Computed values

[PBE] ScFeRh (Imma): cell length a = 4.828 Å, b lattice parameter = 5.384 Å, unit-cell edge length c = 7.145 Å, density = 7.285 g/cm³, mean nearest-neighbor separation = 2.616 Å, average distance from Fe to its 6 nearest neighbors = 2.499 Å
[PBEsol] CN2NbW2 (Cm, monoclinic), tantalum dopant on a niobium site (Ta_Nb), dopant: Ta, 16.7%: cell length a = 7.569 Å, b lattice parameter = 2.900 Å, unit-cell edge length c = 5.778 Å, ⟨dNN⟩ (dopant site, 6-fold coordination) = 2.197 Å, change in average atomic volume = 0.037 %
[PBEsol] NiCuAl2 (P4/mmm), Au substituting for Cu, 12.5% Au: cell length a = 2.903 Å, unit-cell edge length c = 5.927 Å, ⟨dNN⟩ (dopant site, 8-fold coordination) = 2.626 Å, change in average atomic volume = 1.747 %
[PBE] PbGe (F-43m): cell length a = 6.424 Å, density = 7.011 g/cm³, mean nearest-neighbor separation = 2.782 Å, average distance from Pb to its 4 nearest neighbors = 2.782 Å
[PBE+D3(BJ)] Pt3S2Se4 (P-3m1): cell length a = 3.706 Å, unit-cell edge length c = 14.32 Å
[PBE+D3(BJ)] SSeW (P3m1, trigonal), arsenic dopant on a sulfur site (As_S) (site 3 of 4), 1/12 substitution: cell length a = 3.224 Å, unit-cell edge length c = 24.70 Å, ⟨dNN⟩ (dopant site, 3-fold coordination) = 2.545 Å, change in average atomic volume = -0.113 %
[PBEsol] La3Ag4Sn4 (C2/m), Y substituting for La (6-fold site), 1 in 9: cell length a = 8.663 Å, b lattice parameter = 15.54 Å, unit-cell edge length c = 4.704 Å, ⟨dNN⟩ (dopant site, 6-fold coordination) = 3.223 Å, change in average atomic volume = -0.847 %
[r2SCAN] calcite-type aluminum orthoborate, Zn incorporated on the B sublattice, 1 in 8: cell length a = 4.529 Å, unit-cell edge length c = 13.75 Å, ⟨dNN⟩ (dopant site, 3-fold coordination) = 1.771 Å, change in average atomic volume = 2.886 %
[PBE] AlKMo2O8 (P-3m1, trigonal): cell length a = 5.602 Å, unit-cell edge length c = 7.327 Å, density = 3.218 g/cm³, mean nearest-neighbor separation = 1.871 Å, shortest interatomic distance = 1.724 Å; vs expt.: a = 5.545, c = 7.07 Å, density 3.42 g/cm³ (directly measured density)
[PBEsol] delta3-MoN, carbon dopant on a nitrogen site (C_N) (site 2 of 2), 1/16 substitution: cell length a = 5.687 Å, unit-cell edge length c = 5.630 Å, ⟨dNN⟩ (dopant site, 6-fold coordination) = 2.149 Å, change in average atomic volume = 0.203 %
[r2SCAN] Al5CuMo2 (P4/mmm, tetragonal), mercury dopant on an aluminum site (Hg_Al) (next to 6 Al, 2 Cu and 4 Mo), dopant: Hg, 20%: cell length a = 3.777 Å, unit-cell edge length c = 8.555 Å, ⟨dNN⟩ (dopant site, 12-fold coordination) = 2.850 Å, change in average atomic volume = 5.285 %
[PBE+D3(BJ)] TiMoS2Se2 (P3m1), I substituting for Se (site 1 of 4), 1 in 12: cell length a = 3.292 Å, unit-cell edge length c = 24.66 Å, ⟨dNN⟩ (dopant site, 3-fold coordination) = 2.769 Å, change in average atomic volume = 1.145 %
[PBEsol] L21 Fe2SnTi: cell length a = 5.968 Å, density = 8.696 g/cm³, mean nearest-neighbor separation = 2.584 Å, shortest interatomic distance = 2.584 Å; vs expt.: a = 6.065 Å (L2_1 full Heusler, 300 K, synchrotron powder XRD)
[LDA] CaO3Zr (P3m1, trigonal), +2% biaxial strain in the (0001) plane, indexed on the ordered cell: cell length a = 3.596 Å, unit-cell edge length c = 5.467 Å
[r2SCAN] AlAsGaP (Pmm2, orthorhombic), zinc dopant on a gallium site (Zn_Ga), 1/8 substitution: cell length a = 3.934 Å, b lattice parameter = 3.931 Å, unit-cell edge length c = 5.565 Å, ⟨dNN⟩ (dopant site, 4-fold coordination) = 2.405 Å, change in average atomic volume = -0.163 %
[PBE] CsCu2Br3 (Cmcm): cell length a = 10.66 Å, b lattice parameter = 13.72 Å, unit-cell edge length c = 5.330 Å; vs expt.: a = 9.871, b = 12.348, c = 5.813 Å (diffraction, on the paper's own axes)
[r2SCAN] AuGaLi2 (F-43m, cubic): cell length a = 6.172 Å, density = 7.927 g/cm³, mean nearest-neighbor separation = 2.672 Å, shortest interatomic distance = 2.672 Å; vs expt.: a = 6.188 Å
[PBE] KLaO6Ti2 (Amm2, orthorhombic): cell length a = 7.857 Å, b lattice parameter = 5.584 Å, unit-cell edge length c = 5.605 Å
[PBE] CHfNNb (R3m, rhombohedral): cell length a = 3.194 Å, unit-cell edge length c = 15.74 Å
[PBE] L12 AlCu3: cell length a = 3.698 Å
[r2SCAN] AlSb: cell length a = 6.183 Å, density = 4.179 g/cm³, mean nearest-neighbor separation = 2.678 Å, average distance from Sb to its 4 nearest neighbors = 2.678 Å; vs expt.: a = 6.136 Å (sphalerite, 298 K), density 4218 kg/m³ (298 K)
[PBE+D3(BJ)] NbS4W (P-6m2, hexagonal), scandium dopant on a niobium site (Sc_Nb), dopant: Sc, 25%: cell length a = 3.247 Å, unit-cell edge length c = 12.00 Å, ⟨dNN⟩ (dopant site, 6-fold coordination) = 2.505 Å, change in average atomic volume = 1.594 %
[PBE] Ba2O6ScTa (Amm2, orthorhombic), phosphorus dopant on an oxygen site (P_O) (next to 2 Ta), dopant: P, 8.33%: cell length a = 8.361 Å, b lattice parameter = 6.069 Å, unit-cell edge length c = 6.069 Å, ⟨dNN⟩ (dopant site, 2-fold coordination) = 2.442 Å, change in average atomic volume = 6.928 %
[PBEsol] Al2As5Ga2In (Cm, monoclinic): cell length a = 7.047 Å, b lattice parameter = 4.069 Å, unit-cell edge length c = 16.81 Å
[PBE] Ni: cell length a = 3.518 Å, density = 8.953 g/cm³, mean nearest-neighbor separation = 2.488 Å, average distance from Ni to its 12 nearest neighbors = 2.488 Å; vs expt.: a = 3.52 Å (fcc, 298 K), density 8.9 g/cm³ (fibre)
[PBE] C2Hf3N2Ti (P4mm, tetragonal), fluorine dopant on a nitrogen site (F_N) (next to 2 Hf and 4 Ti), 1/8 substitution: cell length a = 3.236 Å, unit-cell edge length c = 9.060 Å, ⟨dNN⟩ (dopant site, 6-fold coordination) = 2.465 Å, change in average atomic volume = 1.259 %
[PBE+D3(BJ)] HfTiN2Cl2 (Pmm2): cell length a = 3.376 Å, b lattice parameter = 4.042 Å, unit-cell edge length c = 7.864 Å
[PBEsol] ordered Sc0.5In0.5N (P3m1, trigonal), titanium dopant on an indium site (Ti_In) (site 1 of 3), 1/9 substitution: cell length a = 3.224 Å, unit-cell edge length c = 15.62 Å, ⟨dNN⟩ (dopant site, 6-fold coordination) = 2.177 Å, change in average atomic volume = -1.311 %
[PBE] GeSi3C3Sn (P3m1), Ga substituting for Ge, 1 in 4: cell length a = 3.367 Å, unit-cell edge length c = 11.61 Å, ⟨dNN⟩ (dopant site, 4-fold coordination) = 2.324 Å, change in average atomic volume = -0.577 %
[PBE] ZrTaC2 (P4/mmm): cell length a = 3.247 Å, unit-cell edge length c = 4.565 Å
[r2SCAN] FePdSi4 (R-3m, rhombohedral), silver dopant on a palladium site (Ag_Pd), 1/4 substitution: cell length a = 3.765 Å, unit-cell edge length c = 21.04 Å, ⟨dNN⟩ (dopant site, 8-fold coordination) = 2.609 Å, change in average atomic volume = 1.323 %
[PBE] CFK3O3 (R-3c, rhombohedral): cell length a = 7.584 Å, unit-cell edge length c = 16.45 Å; vs expt.: a = 7.418, c = 16.392 Å (diffraction)